NaBiF6 (R-3) / PBE0@PBE / computed band gap E_g 6.1 eV
NaIn2I3 (Immm) / MACE-MPA-0 (machine-learned potential) / G_Hill 4.58 GPa / Hill-averaged Young's modulus 12.48 GPa / Voigt-Reuss-Hill Poisson ratio ν_VRH 0.362 / longitudinal wave velocity of the polycrystalline aggregate 2.232 km/s / polycrystalline shear wave velocity 1.037 km/s / Debye temperature derived from elastic moduli 100.7 K
Cu3Sn (I4/mmm) / vdW-DF-cx / atomic volume 14 Å³ per atom [expt.: Cu3Sn (Cmcm): volume = 14.29 Å³/atom (293 K, diffraction)]
CaCdO2 (Pnma) / SCAN+rVV10 / atomic volume 14 Å³ per atom
Ti2CoGa (F-43m) / DFT (PBEsol) (remark: without LO-TO splitting) / maximum zone-center phonon frequency (no LO-TO splitting) 278 1/cm
ZnCdGe2P3As (P1) / MACE-MPA-0 (machine-learned potential) (remark: without LO-TO splitting) / maximum zone-center phonon frequency (no LO-TO splitting) 338 1/cm
CaO2 (Pna21), -2% biaxial strain in the (001) plane / r2SCAN+D3(BJ)-ATM / E_strained − E_unstrained 5.131 meV atom⁻¹ / avg. in-plane stress (+ = tension) -3.367 GPa
Cd4Br3Cl5 (Pm) / r2SCAN+D3(BJ) / electron effective mass m* 0.35 m_e
B4As3N (P-43m) / r2SCAN+rVV10 / ΔH_mix relative to BN (F-43m) and BAs (F-43m) 477.2 meV atom⁻¹
rhombohedral LaAlO3, +0.75% shear deformation between [1-100] and [11-20] / DFT (r2SCAN) / ε_s 27 [expt.: unstrained LaAlO3 (perovskite, R-3c): static permittivity = 23.4 (at microwave frequency)]
Al4N3P (P-43m) / revPBE0 (remark: doubtful) / computed band gap E_g 1.3 eV
K3BO3 (P63/m) / hybrid DFT (HSE06) / computed band gap E_g 2.6 eV